Calculated properties

compound, space group, functional, result, experiment
Be2SnGe2As2Te, P-4m2, HSE06, calculated band gap 0.59 eV, -
CaMn7O12, Im-3, r2SCAN, V/N 10.0 Å³ per atom, CaMn7O12 (R-3): volume = 9.98 Å³/atom (diffraction)